According to DFT-r2SCAN, fcc Rh has an elastic modulus C<sub>44</sub> of 198.4 GPa, a Poisson's ratio (Voigt–Reuss–Hill average) of 0.257, a longitudinal wave velocity of the polycrystalline aggregate of 6.346 km s⁻¹, a v<sub>t</sub> (polycrystal) of 3.629 km s⁻¹ and a Debye characteristic temperature from elastic data of 501.5 K. In the lab, it shows a C44 of 184.1 GPa (single crystal, 300 K), a Poisson's ratio of 0.26 (fcc, 293 K), a longitudinal speed of sound of 6190 m/s (fcc, 293 K), a transverse speed of sound of 3.64 km/s and a Debye temperature of 480 K (compiled low-temperature limit).
According to SevenNet-0 (machine-learned potential), ordered Hg<sub>0.125</sub>Zn<sub>0.875</sub>S<sub>0.75</sub>Te<sub>0.25</sub> (space group P3m1) has an elastic modulus C<sub>44</sub> of 16.60 GPa, a Poisson's ratio (Voigt–Reuss–Hill average) of 0.351, a longitudinal wave velocity of the polycrystalline aggregate of 4.131 km s⁻¹, a v<sub>t</sub> (polycrystal) of 1.981 km s⁻¹ and a Debye characteristic temperature from elastic data of 232.3 K.
According to SevenNet-l3i5 (machine-learned potential), AlGaFePd (space group P4mm) has an elastic modulus C<sub>44</sub> of 73.89 GPa, a Poisson's ratio (Voigt–Reuss–Hill average) of 0.374, a longitudinal wave velocity of the polycrystalline aggregate of 5.864 km s⁻¹, a v<sub>t</sub> (polycrystal) of 2.628 km s⁻¹ and a Debye characteristic temperature from elastic data of 373.6 K.
At the PET-OMAD-S (machine-learned potential) level, AlGaN2 (space group P3m1) shows an elastic modulus C<sub>44</sub> of 91.69 GPa, a Poisson's ratio (Voigt–Reuss–Hill average) of 0.263, a theoretical Vickers hardness (H<sub>v</sub>, empirical model) of 16.04 GPa, a longitudinal wave velocity of the polycrystalline aggregate of 8.350 km s⁻¹, a v<sub>t</sub> (polycrystal) of 4.736 km s⁻¹ and a Debye characteristic temperature from elastic data of 706.5 K.
According to PET-MAD-S 1.6 (machine-learned potential), GaY<sub>4</sub>Sb (space group R-3m) has an elastic modulus C<sub>44</sub> of 15.37 GPa.
At the DFT-PBE level, ordered Cd<sub>0.5</sub>Hg<sub>0.5</sub>S (space group P-4m2) (in the unit cell of CdHgSe<sub>2</sub>) (remark: doubtful) shows an elastic modulus C<sub>44</sub> of 19.69 GPa, a Poisson's ratio (Voigt–Reuss–Hill average) of 0.249, a longitudinal wave velocity of the polycrystalline aggregate of 3.011 km s⁻¹, a v<sub>t</sub> (polycrystal) of 1.741 km s⁻¹ and a Debye characteristic temperature from elastic data of 183.9 K.
At the revPBE level, Li3In (space group Fm-3m) shows an elastic modulus C<sub>44</sub> of 28.22 GPa, a Poisson's ratio (Voigt–Reuss–Hill average) of 0.237, a longitudinal wave velocity of the polycrystalline aggregate of 3.852 km s⁻¹, a v<sub>t</sub> (polycrystal) of 2.261 km s⁻¹ and a Debye characteristic temperature from elastic data of 278.6 K.
According to SevenNet-0 (machine-learned potential), ZrWC2 (space group P-6m2) has an elastic modulus C<sub>44</sub> of 79.97 GPa, a Poisson's ratio (Voigt–Reuss–Hill average) of 0.337, a longitudinal wave velocity of the polycrystalline aggregate of 6.075 km s⁻¹, a v<sub>t</sub> (polycrystal) of 3.016 km s⁻¹ and a Debye characteristic temperature from elastic data of 441.4 K.
According to DFT (LDA), Al (space group Fm-3m) has an elastic modulus C<sub>44</sub> of 44.43 GPa. Experimentally, it has a C44 of 28.3 GPa (fcc, single crystal).
At the PET-OMAD-S+D3(BJ) (machine-learned potential) level, rhombohedral Bi<sub>2</sub>Se<sub>3</sub> (space group R-3m) shows an elastic modulus C<sub>44</sub> of 38.30 GPa.
At the CHGNet 0.3.0 (machine-learned potential) level, Te<sub>2</sub>MoO<sub>9</sub> (space group P4/mmm) shows an elastic modulus C<sub>44</sub> of 50.66 GPa, a Poisson's ratio (Voigt–Reuss–Hill average) of 0.259, a longitudinal wave velocity of the polycrystalline aggregate of 7.873 km s⁻¹, a v<sub>t</sub> (polycrystal) of 4.492 km s⁻¹ and a Debye characteristic temperature from elastic data of 614.0 K.
At the MACE-MPA-0 (machine-learned potential) level, TiMg<sub>2</sub>GeO<sub>6</sub> (space group R3) shows an elastic modulus C<sub>44</sub> of 69.93 GPa, a Poisson's ratio (Voigt–Reuss–Hill average) of 0.278, a longitudinal wave velocity of the polycrystalline aggregate of 7.932 km s⁻¹, a v<sub>t</sub> (polycrystal) of 4.401 km s⁻¹ and a Debye characteristic temperature from elastic data of 669.5 K.
At the SevenNet-0 (machine-learned potential) level, AgCaAs (space group P6<sub>3</sub>/mmc) shows an elastic modulus C<sub>44</sub> of 19.92 GPa.
At the PET-OMAD-S (machine-learned potential) level, Al3PAs2 (space group P3m1) shows an elastic modulus C<sub>44</sub> of 32.58 GPa.
According to PBE+D3(BJ), Rb<sub>4</sub>PBr (space group P-6m2) has an elastic modulus C<sub>44</sub> of 8.52 GPa.
At the PET-OMat-S (machine-learned potential) level, FeBiSc<sub>2</sub>O<sub>6</sub> (space group R3) shows an elastic modulus C<sub>44</sub> of 62.46 GPa, a Poisson's ratio (Voigt–Reuss–Hill average) of 0.309, a longitudinal wave velocity of the polycrystalline aggregate of 6.160 km s⁻¹, a v<sub>t</sub> (polycrystal) of 3.240 km s⁻¹ and a Debye characteristic temperature from elastic data of 464.5 K.
At the PET-MAD-S 1.6 (machine-learned potential) level, Ga<sub>2</sub>InB<sub>3</sub>N<sub>6</sub> (space group P3m1) shows an elastic modulus C<sub>44</sub> of 73.36 GPa and a Poisson's ratio (Voigt–Reuss–Hill average) of 0.371.
At the PET-OMAD-S (machine-learned potential) level, CdZn2S3 (space group P3m1) shows an elastic modulus C<sub>44</sub> of 22.89 GPa, a Poisson's ratio (Voigt–Reuss–Hill average) of 0.329, a longitudinal wave velocity of the polycrystalline aggregate of 4.826 km s⁻¹, a v<sub>t</sub> (polycrystal) of 2.438 km s⁻¹ and a Debye characteristic temperature from elastic data of 295.1 K.
At the PET-OMat-S (machine-learned potential) level, Al<sub>3</sub>GaIn<sub>2</sub>P<sub>6</sub> (space group P3m1) (in the unit cell of In<sub>2</sub>GaAl<sub>3</sub>As<sub>6</sub>) shows an elastic modulus C<sub>44</sub> of 32.68 GPa, a Poisson's ratio (Voigt–Reuss–Hill average) of 0.143, a longitudinal wave velocity of the polycrystalline aggregate of 5.349 km s⁻¹, a v<sub>t</sub> (polycrystal) of 3.453 km s⁻¹ and a Debye characteristic temperature from elastic data of 383.2 K.
At the PET-OMAD-S (machine-learned potential) level, BAlAsSb (space group R3m) shows an elastic modulus C<sub>44</sub> of 33.51 GPa.
According to SevenNet-0 (machine-learned potential), Hf2ZrN2 (space group R3m) has an elastic modulus C<sub>44</sub> of 40.31 GPa, a Poisson's ratio (Voigt–Reuss–Hill average) of 0.362, a longitudinal wave velocity of the polycrystalline aggregate of 4.721 km s⁻¹, a v<sub>t</sub> (polycrystal) of 2.194 km s⁻¹ and a Debye characteristic temperature from elastic data of 303.7 K.
According to MACE-MPA-0 (machine-learned potential), ordered CdHf<sub>0.5</sub>Ti<sub>0.5</sub>O<sub>3</sub> (space group R3) has an elastic modulus C<sub>44</sub> of 32.88 GPa, a Poisson's ratio (Voigt–Reuss–Hill average) of 0.337, a longitudinal wave velocity of the polycrystalline aggregate of 4.886 km s⁻¹, a v<sub>t</sub> (polycrystal) of 2.420 km s⁻¹ and a Debye characteristic temperature from elastic data of 342.5 K.
According to PET-OMat-S (machine-learned potential), Pt<sub>12</sub>FeMn<sub>3</sub> (space group P4/mmm) has an elastic modulus C<sub>44</sub> of 99.65 GPa.
According to PET-OMat-S (machine-learned potential), Al<sub>5</sub>Rh<sub>4</sub>Ru (space group P4/m) has an elastic modulus C<sub>44</sub> of 111.0 GPa, a Poisson's ratio (Voigt–Reuss–Hill average) of 0.254, a longitudinal wave velocity of the polycrystalline aggregate of 6.568 km s⁻¹, a v<sub>t</sub> (polycrystal) of 3.770 km s⁻¹ and a Debye characteristic temperature from elastic data of 524.0 K.
According to PET-MAD-S 1.6 (machine-learned potential), Cs<sub>2</sub>Rb<sub>2</sub>PBr (space group R-3m) has an elastic modulus C<sub>44</sub> of 4.28 GPa, a Poisson's ratio (Voigt–Reuss–Hill average) of 0.315, a longitudinal wave velocity of the polycrystalline aggregate of 2.124 km s⁻¹, a v<sub>t</sub> (polycrystal) of 1.105 km s⁻¹ and a Debye characteristic temperature from elastic data of 100.5 K.
At the Stillinger-Weber (force field) level, ZnCd<sub>2</sub>SeTe<sub>2</sub> (space group P3m1) shows an elastic modulus C<sub>44</sub> of 18.31 GPa.
At the SevenNet-l3i5+D3(BJ) (machine-learned potential) level, InGaSSe (space group P-6m2) shows an elastic modulus C<sub>44</sub> of 6.14 GPa.
According to DFT-PBE, ordered InP<sub>0.25</sub>As<sub>0.5</sub>Sb<sub>0.25</sub> (space group I-42m) has an elastic modulus C<sub>44</sub> of 32.46 GPa, a Poisson's ratio (Voigt–Reuss–Hill average) of 0.279, a theoretical Vickers hardness (H<sub>v</sub>, empirical model) of 3.712 GPa, a longitudinal wave velocity of the polycrystalline aggregate of 3.938 km s⁻¹, a v<sub>t</sub> (polycrystal) of 2.182 km s⁻¹ and a Debye characteristic temperature from elastic data of 231.3 K.
At the PET-OMAD-S (machine-learned potential) level, delta-WN (space group P-6m2) shows an elastic modulus C<sub>44</sub> of 79.71 GPa.
According to PET-OMat-S (machine-learned potential), NiAs-type BiPt has an elastic modulus C<sub>44</sub> of 27.05 GPa, a Poisson's ratio (Voigt–Reuss–Hill average) of 0.370, a longitudinal wave velocity of the polycrystalline aggregate of 3.223 km s⁻¹, a v<sub>t</sub> (polycrystal) of 1.462 km s⁻¹ and a Debye characteristic temperature from elastic data of 171.1 K. As measured, it has a Debye temperature of 157.6 K (single crystal, calorimetric, T^3 term of the low-temperature heat capacity in 0.1 T).
According to SevenNet-l3i5 (machine-learned potential), ordered Al<sub>0.5</sub>InGa<sub>0.5</sub>O<sub>3</sub> (space group R3) has an elastic modulus C<sub>44</sub> of 68.18 GPa, a Poisson's ratio (Voigt–Reuss–Hill average) of 0.293, a longitudinal wave velocity of the polycrystalline aggregate of 6.464 km s⁻¹, a v<sub>t</sub> (polycrystal) of 3.497 km s⁻¹ and a Debye characteristic temperature from elastic data of 522.0 K.
According to SevenNet-l3i5 (machine-learned potential), Zn2HfSiO6 (space group R3) has an elastic modulus C<sub>44</sub> of 13.69 GPa, a Poisson's ratio (Voigt–Reuss–Hill average) of 0.391, a longitudinal wave velocity of the polycrystalline aggregate of 5.081 km s⁻¹, a v<sub>t</sub> (polycrystal) of 2.151 km s⁻¹ and a Debye characteristic temperature from elastic data of 330.3 K.